Simulation summary

rhombohedral Li2Lu2Pd2SnSi (R3m), constrained to the Li2Lu2Pd2SiGe lattice by SCAN0 → calculated band gap 1.5 eV
Ag2F3 (P4/mmm) by HISS (remark: doubtful: the run may have ended in a false, metastable or unconverged electronic or spin state) → calculated band gap 0.0 eV
NiSe2 (C2/m), +1.2% biaxial strain in the (001) plane by HSE12 → density of states within about 0.2 eV of the Fermi level 0.371 states/eV per atom
rhombohedral Al6Si5 (R-3c) by TPSS → calculated band gap 0.6 eV
perovskite rubidium calcium hydride, +2.4% isotropic strain within the (001) plane by PBEsol+D3(BJ) (remark: doubtful) → hole mass (harmonic mean over directions) 1.238 m_e
trigonal Sn2ZrS4Te2 (P-3m1), under uniaxial strain of -2.25% in the [11-20] direction by WC → density of states within about 0.2 eV of the Fermi level 0.314 states/eV per atom
cubic perovskite strontium ferrate(IV), -1% isotropic strain within the (111) plane by optPBE-vdW → net magnetic moment 0.7 μB/atom; vs experiment: unstrained SrFeO3 (Pm-3m): saturation moment per atom = 0.7 μB (in a saturating field, 4 K, pulsed-field magnetization along [111])
orthorhombic Zr2Ag2Mg3Sn (Fmmm), constrained to the Zr2Ag2In3Sn lattice by vdW-DF-cx → density of states within about 0.2 eV of the Fermi level 0.664 states/eV per atom
CdZn4SSe4 (I-4m2) by DFT (PBEsol) (remark: without LO-TO splitting) → highest zone-center phonon frequency 292 cm-1
baddeleyite-type TaNO, under 15 GPa by DFT (PBEsol) → mean electron effective mass 0.68 m_e
monoclinic perchlorobenzene (P2_1/c) by GW (G0W0 from r2SCAN) → calculated smallest direct gap 6.045 eV
orthorhombic Ta2MoO8 (Cmm2) by v2-sregTM (remark: doubtful) → mean electron effective mass 3.01 m_e
triclinic C14H16N2O6 (P-1), under 4 GPa by HSE06+D3(BJ) → calculated smallest direct gap 2.456 eV, hole mass (harmonic mean over directions) 2.219 m_e
cubic WAg (Pm-3m), under 6 GPa by r2SCAN+SOC → density of states within about 0.2 eV of the Fermi level 1.148 states/eV per atom, mean Fermi velocity 3.709 10⁵ m/s
rhombohedral GeSb2S4 (R3m) by rev-vdW-DF2 → volume 23 Å³/atom
orthorhombic Mg3NiO4 (Cmmm) by DFT-LDA → net magnetic moment 0.0 μB/atom
tetragonal HfRh4In2Si (P4/mmm), +1% isotropic strain within the (001) plane by HSE06 hybrid DFT → volume 16 Å³/atom
rhombohedral Fr3Cs2AgSbP (R3m) by r2SCAN meta-GGA → hole mass (harmonic mean over directions) 0.883 m_e
NiF3 (Pm-3m), on the lattice of TiF3 by DFT (PBEsol) (remark: doubtful: a control may not isolate what it is meant to, or may not be quite as described) → shear modulus (Hill average) 39.05 GPa, Young's modulus (Hill average) 78.88 GPa, elastic constant C11 102.7 GPa, elastic constant C12 -11.12 GPa, elastic constant C44 30.21 GPa
orthorhombic InB3N2P2 (Pmm2), biaxially strained by +3% in the (010) plane, cell otherwise fixed by HSEsol → calculated band gap 0.7 eV
tetragonal BaCoO2H (P4/mmm) by AM05 → transverse speed of sound in a polycrystal 3.476 km/s, elastic Debye temperature 508.9 K
BaNiPdP4 (I-4m2), -1% uniaxial strain along [100] by SevenNet-l3i5 (machine-learned potential) → energy relative to the unstrained cell 0.559 meV/atom, uniaxial stress, positive in tension -0.940 GPa
orthorhombic PbH3Cl (Cmc2_1) by rVV10 → formation energy 0.1 eV/atom
rhombohedral NaLaIn2Cl6 (R3) by WC → calculated smallest direct gap 3.466 eV
AuZn2Ag (P4/mmm) by RPA@r2SCAN → formation energy -0.2 eV/atom
RuGaCl6 (R-3) by DFT (PBEsol) → density of states within about 0.2 eV of the Fermi level 0.553 states/eV per atom, spin polarisation near the Fermi level -57.80 %, largest spin moment on one atom 0.617 μB
tetragonal BaMgPH (P4/nmm), constrained to the BaMgAsH lattice by r2SCAN meta-GGA → elastic constant C33 46.00 GPa, elastic constant C44 22.80 GPa, Poisson's ratio (Hill average) 0.207, longitudinal speed of sound in a polycrystal 4.428 km/s, transverse speed of sound in a polycrystal 2.691 km/s, elastic Debye temperature 310.6 K
tetragonal In3N2As (I-4m2) by PET-OMAD-S (machine-learned potential) → elastic constant C44 40.34 GPa, Poisson's ratio (Hill average) 0.361, Vickers hardness (empirical estimate) 4.422 GPa, longitudinal speed of sound in a polycrystal 4.556 km/s, transverse speed of sound in a polycrystal 2.127 km/s, elastic Debye temperature 266.6 K
HoSb2O4Cl (P4/mmm) by DFT (PBEsol) → formation energy -2.1 eV/atom
CuInI4 (C2/m) by HSE06 hybrid DFT → calculated smallest direct gap 0.827 eV
orthorhombic Ti5C4N (Immm) by GFN1-xTB (tight binding) → volume 10 Å³/atom
tetragonal Y2BiO2 (I4/mmm), under 5 GPa by HSE06 hybrid DFT → density of states within about 0.2 eV of the Fermi level 0.098 states/eV per atom